Calculated properties

Task: estimate the r²SCAN+rVV10 result for ZrGeO3 (R-3).
Answer: shear elastic modulus 25 GPa and modulus of elasticity in tension 63 GPa

Task: estimate the r2SCAN result for uranium rhodium silicide (U$_2$RhSi$_3$) (P6/mmm, hexagonal).
Answer: formation energy -0.69 eV/atom

Q: What does r2SCAN give for ordered ZnSe$_{0.75}$S$_{0.25}$ (P-43m, cubic)?
A: The formation energy is -0.88 eV/atom.

Q: What does r2SCAN give for a (012) slab of lanthanum phosphide (LaP$_5$) (P2$_1$/m, monoclinic)?
A: The γ$_{surf}$ is 0.65 J/m2.

Task: estimate the r2SCAN result for TcCo$_2$In$_8$ intermetallic (Cmmm, orthorhombic).
Answer: elongation of the Wulff polyhedron 1.01, ECS flatness 1.042, largest {hkl} Wulff area fraction 33 %, mean surface energy of the equilibrium morphology 0.94 J/m2, formation energy of a 5 nm nanoparticle 0.176 eV/atom and sphericity of the Wulff shape 0.95

Q: What does r²SCAN+rVV10 give for TiTa$_6$W$_5$ intermetallic (Immm, orthorhombic)?
A: The theoretical density is 16.95 g/cm³, the ΔE vs. competing phases is 14 meV atom⁻¹, the atomization energy per atom is 8.16 eV/atom and the total density of states (TDOS) at E$_F$ is 0.80 per eV per atom.

Task: estimate the HSE06 result for La3Au3Sb4 (I-43d).
Answer: theoretical direct band gap 1.02 eV and theoretical E$_g$ (with SOC) 0.77 eV
In experiments on La3Au3Sb4 (I-43d), the smallest direct gap is 0.7 eV (polycrystal, optical reflectivity) and the band gap is 0.15 eV (polycrystal, optical reflectivity).

Q: What does a hydrogen-like model (on r²SCAN's band mass) give for an interstitial H atom in Sm$_3$NS$_3$ (Pnma, orthorhombic) (remark: a hydrogen-like estimate; 4f levels left out)?
A: The deepest defect energy level above the VBM or below the CBM, whichever is closer (DFT-HSE06) is 0.02 eV and the E$_C$ − E$_D$ of interstitial hydrogen (HSE06) is 0.02 eV.

Q: What does PBEsol give for Mg$_4$RhAg$_3$ intermetallic (P4/mmm, tetragonal) (compare: elements)?
A: The V$_{PBEsol}$ is 16.86 Å^3/atom and the PBEsol formation energy is -0.303 eV/atom.

Task: estimate the r2SCAN result for Sr2AlSbO6 (Fm-3m).
Answer: formation energy -2.79 eV/atom

Q: What does r2SCAN give for an interstitial B atom in titanium nitride (Ti$_6$N) (P-31m, trigonal)?
A: The binding energy (BE) of one additional B atom is 0.48 eV, the volume occupied by a single inserted B atom is 9.1 Å³ and the change in total magnetic moment of the cell on adding one B atom is 0.00 μ_B.

Q: What does the study of a defect (r²SCAN+rVV10, against HSE06's band edges) give for Bi on Se's site in CdZn2Se3 (Cc)?
A: The defect formation energy for a midgap Fermi level, minimized over the allowed atomic chemical potentials is 1.65 eV and the formation energy of the defect on its preferred site (Fermi level at midgap, most favourable chemical potentials) is 1.65 eV.

Task: estimate the r2SCAN result for cubic perovskite TaRbO$_3$.
Answer: shear elastic modulus 138 GPa and modulus of elasticity in tension 339 GPa

Task: estimate the r2SCAN result for the (120) surface of LuY17Bi6O36 (P1) (remark: may be polar).
Answer: γ$_{surf}$ 1.12 J/m2

Q: What does HSEsol give for ordered Cd$_{0.875}$Zn$_{0.125}$In$_2$Br$_4$ (C2/m, monoclinic)?
A: The average volume per atom is 31.6 Å^3/atom.

Q: What does r2SCAN give for SrAcRh (Pmmn)?
A: The shear elastic modulus is 14 GPa and the modulus of elasticity in tension is 35 GPa.